Simulation summary

PET-OMAD-S (machine-learned potential) gives monoclinic indium gallium phosphide (In$_2$GaP$_3$) in Cm, monoclinic (biaxial ε$_∥$ = -1.5%, (001) plane) a cell volume per atom of 23.1 A^3/atom.
PBE predicts that rhombohedral In$_2$PAs in R3m, rhombohedral has a cell volume per atom of 28.0 A^3/atom.
PBEsol gives rhombohedral magnesium bismuth titanium sulfide (MgBi$_2$TiS$_6$) in R3, rhombohedral a cell volume per atom of 22.1 A^3/atom.
GFN1-xTB (tight binding) gives monoclinic aluminum indium gallium nitride (AlIn$_2$GaN$_4$) in Cm, monoclinic a cell volume per atom of 14.8 A^3/atom.
MACE-MPA-0 (machine-learned potential) gives hexagonal CsSr$_2$AsCl$_2$ in P$\bar{6}$m2, hexagonal a cell volume per atom of 35.4 A^3/atom.
MACE-MPA-0 (machine-learned potential) predicts that SiSn in P3m1 has a cell volume per atom of 27.3 A^3/atom.
r²SCAN+D3(BJ) predicts that hexagonal magnesium zinc oxide (MgZnO$_2$) in P$\bar{6}$m2, hexagonal (biaxial ε$_∥$ = -1.5%, (10$\bar{1}$0) plane) has a cell volume per atom of 10.9 A^3/atom.
PET-MAD-S 1.6 (machine-learned potential) predicts that tetragonal Al$_2$AsPO$_8$ in I$\bar{4}$, tetragonal (biaxial ε$_∥$ = +1.2%, (001) plane) has a cell volume per atom of 16.2 A^3/atom.
PBE+U gives orthorhombic lithium nickel iron fluoride (Li$_2$NiFeF$_7$) in Imma, orthorhombic a cell volume per atom of 12.0 A^3/atom.
PBE+U gives rhombohedral barium copper chromium oxide (BaCu$_3$Cr$_4$O$_{12}$) in R$\bar{3}$, rhombohedral a cell volume per atom of 10.5 A^3/atom.
PBEsol predicts that orthorhombic Pd$_2$GeSi in C222, orthorhombic has a cell volume per atom of 15.1 A^3/atom.
LDA predicts that cubic InB$_3$P$_4$ in P$\bar{4}$3m, cubic has a cell volume per atom of 14.4 A^3/atom.
PET-MAD-S 1.6+D3(BJ) (machine-learned potential) gives trigonal TiSn$_2$S$_4$Se$_2$ in P$\bar{3}$m1, trigonal (biaxial ε$_∥$ = +0.8%, (0001) plane) a cell volume per atom of 23.1 A^3/atom.
LDA predicts that Sn2SSe in Pmc21 has a cell volume per atom of 24.4 A^3/atom.
PET-MAD-S 1.6 (machine-learned potential) gives orthorhombic GeSb$_2$Se$_2$Te$_2$ in Imm2, orthorhombic (under 1 GPa) a cell volume per atom of 29.4 A^3/atom.
PBEsol predicts that Ge6SSe2Te3 in C2/m (at 3 GPa) has a cell volume per atom of 22.0 A^3/atom.
MACE-MPA-0 (machine-learned potential) gives monoclinic yttrium indium gallium nitride (Y$_6$InGaN$_8$) in C2/m, monoclinic (uniaxially strained by +0.8% along [010]) a cell volume per atom of 14.0 A^3/atom.
PBE+U gives monoclinic MnFe$_3$P$_4$O$_{16}$ in Pm, monoclinic a cell volume per atom of 12.0 A^3/atom.
PBE gives monoclinic intermetallic In$_2$PtBi$_2$ in C2/c, monoclinic (biaxial ε$_∥$ = +3.6%, (001) plane) a cell volume per atom of 27.0 A^3/atom.
PBE+D3(BJ) gives γ-InSe in R3m a cell volume per atom of 29.3 A^3/atom.
PET-OMAD-S+D3(BJ) (machine-learned potential) gives trigonal Mo$_2$SSe$_3$ in P3m1, trigonal (biaxial ε$_∥$ = -1%, (0001) plane) a cell volume per atom of 17.8 A^3/atom.
LDA gives MnCoAgSn in F-43m (+0.8% uniaxial strain along [111]) a cell volume per atom of 14.5 A^3/atom.
PBE predicts that rhombohedral ruthenium cobalt silicide (RuCoSi$_4$) in R$\bar{3}$m, rhombohedral (under 16 GPa) has a cell volume per atom of 13.0 A^3/atom.
PBE predicts that monoclinic tantalum niobium titanium carbide (Ta$_4$NbTiC$_4$) in C2/m, monoclinic has a cell volume per atom of 12.7 A^3/atom.
r²SCAN predicts that cubic perovskite AlBiO$_3$ (under 5 GPa) has a cell volume per atom of 10.4 A^3/atom.
PBE predicts that orthorhombic intermetallic RuCo in Cmmm, orthorhombic has a cell volume per atom of 12.9 A^3/atom.
r²SCAN gives alpha-caesium chloride a cell volume per atom of 35.5 A^3/atom. As measured, it has a volume of 35.04 Å³/atom (diffraction).
PET-OMat-S (machine-learned potential) gives D022 VPd3 in I4/mmm (+2.4% biaxial strain in the (001) plane) a cell volume per atom of 14.9 A^3/atom. Measurements on unstrained VPd3 (I4/mmm) find a volume of 14.34 Å³/atom (diffraction).
PET-OMAD-S (machine-learned potential) predicts that monoclinic BST 50/50 in Pm, monoclinic (biaxial ε$_∥$ = -1.6%, (100) plane) has a cell volume per atom of 12.2 A^3/atom.
r²SCAN+rVV10 predicts that trigonal GaBNAs in P3m1, trigonal has a cell volume per atom of 14.1 A^3/atom.
r²SCAN predicts that Zr2Si3O10 in C2 has a cell volume per atom of 27.4 A^3/atom.
LAK predicts that In4P3N in P-43m has a cell volume per atom of 23.7 A^3/atom.